Computed values

PBE+U gives Cs₂AgMn₃F₁₂ [R-3m] a highest spin magnetic moment among all atomic sites of 3.870 μB. PBEsol gives CdMnS₂ [R-3m] a highest spin magnetic moment among all atomic sites of 4.322 μB. PBE predicts that La₃Fe₇Si₂ [P6₃/mmc] has a highest spin magnetic moment among all atomic sites of 2.270 μB. PBE gives NaCl-type gadolinium mononitride a highest spin magnetic moment among all atomic sites of 6.804 μB. Measurements on GdN (Fm-3m) find an ordered moment of 7 μB (film, 79.4 nm, for Gd, SQUID saturation magnetisation). PBE+U predicts that AgCrMo₃O₈ [Cm] has a highest spin magnetic moment among all atomic sites of 3.030 μB. rSCAN gives FeSbO4 [Cmmm] (+2.4% uniaxial strain along [010]) a highest spin magnetic moment among all atomic sites of 4.137 μB. PBEsol gives HfTiV₂O₈ [C222] (lattice fixed to that of HfTiZr₂O₈) a highest spin magnetic moment among all atomic sites of 0.868 μB. HSE06 gives VCr₂AlO₆ [R3] (remark: not the ground state) a highest spin magnetic moment among all atomic sites of 2.501 μB. WC gives Ba₂TiRuO₆ [P4/mmm] (-1.5% (001) biaxial strain, out-of-plane dimension fixed) (remark: doubtful) a highest spin magnetic moment among all atomic sites of 0.001 μB. r2SCAN gives Sr2ScVO6 [P21/c] a highest spin magnetic moment among all atomic sites of 0.000 μB. PBEsol predicts that an atomically thin sheet of chromium trichloride (in-plane strain: +1.5%, biaxial) has a highest spin magnetic moment among all atomic sites of 2.846 μB, a strain energy of 2.186 meV per atom and an average in-plane stress σ2D (+ tensile, − compressive) of 0.711 N/m. PBE gives Ni₂GaAl₂Pb₅ [Imm2] a highest spin magnetic moment among all atomic sites of 0.000 μB.